Simulation summary

r2SCANh gives a neutral W-on-Mo antisite (next to 3 S and 3 Te) in WMo2S5Te (P3m1) (36-atom cell) a theoretical largest E<sub>g</sub> near the Fermi energy of 0.330 eV and a theoretical ε(lowest unoccupied) − ε(highest occupied) of 0.330 eV.
revPBE0 predicts that substitutional Sn on the Cr site (SnCr) in Cr2 O8 Pb1 Tl2 (R-3m, #166) (1 in 4) has a theoretical largest E<sub>g</sub> near the Fermi energy of 3.074 eV and a theoretical ε(lowest unoccupied) − ε(highest occupied) of 3.074 eV.
HSE06+D3 predicts that substitutional Sn on the B site (SnB) in B1 Be2 F2 H4 N1 O3 (R3, #146) (1 in 4) has a theoretical largest E<sub>g</sub> near the Fermi energy of 3.733 eV, a theoretical ε(lowest unoccupied) − ε(highest occupied) of 2.093 eV and a cell spin magnetic moment of 1 μB. As measured, undoped B1 Be2 F2 H4 N1 O3 (R32) has an optical gap of 8.12 eV (UV absorption edge).
PBEsol+D3(BJ) predicts that substitutional I on the Br site (IBr) in a sheet of C<sub>3</sub>NH<sub>5</sub>Br (25% I) has a theoretical largest E<sub>g</sub> near the Fermi energy of 3.418 eV and a theoretical ε(lowest unoccupied) − ε(highest occupied) of 3.418 eV.